At the PET-OMat-S (machine-learned potential) level, ordered In0.6Ga0.4P0.4As0.6 (Imm2) (biaxial ε∥ = -3.6%, (010) plane) shows a strain energy of 25.62 meV/atom and a mean in-plane normal stress in the tension-positive convention of -4.433 GPa.
According to DFT (PBEsol), Ga2Se3S2 (Cm) has a θD from elastic constants of 264.5 K.
According to rev-vdW-DF2, CdPb4S3Se2 (I4/mmm) has a direction-averaged hole mass mh (harmonic mean) of 0.295 m_e.
According to HSE06 hybrid DFT, defect chalcopyrite MnGa2Se4 (↑↑↓↓ spin order) has a calculated energy band gap of 2.58 eV. As measured, MnGa2Se4 (defective chalcopyrite, I-4) has a band gap of 2.67 eV (single crystal, 0 K, temperature-dependent optical absorption).